GGA-PBEsol gives LaLuNi4Ga2 in P-6m2 an atomic volume of 16.3 A^3/atom. SevenNet-l3i5 (machine-learned potential) gives Ge9Si7 in P3m1 an atomic volume of 22.2 A^3/atom. r²SCAN predicts that Mg3Cd3Se4Te2 in P3m1 has an atomic volume of 29.7 A^3/atom. In experiments on HgTe (F-43m), the volume is 34.01 Å³/atom (diffraction). BLYP gives wurtzite HgTe an atomic volume of 40.2 A^3/atom. When CdY (Pm-3m) is measured, the volume is 25.72 Å³/atom (diffraction). PET-MAD-S 1.6 (machine-learned potential) predicts that CdY in Pm-3m has an atomic volume of 26.1 A^3/atom. PET-OMat-S (machine-learned potential) predicts that CoAg2Ni6Cu6 in Fmm2 has an atomic volume of 12.1 A^3/atom. As measured, TiSi2 (Fddd) has a volume of 14.14 Å³/atom (diffraction). HSE06 predicts that C40 TiSi2 has an atomic volume of 13.9 A^3/atom. r²SCAN predicts that pyrite-type ZnO2 (uniaxial strain ε = +3% along [110]) has an atomic volume of 9.8 A^3/atom.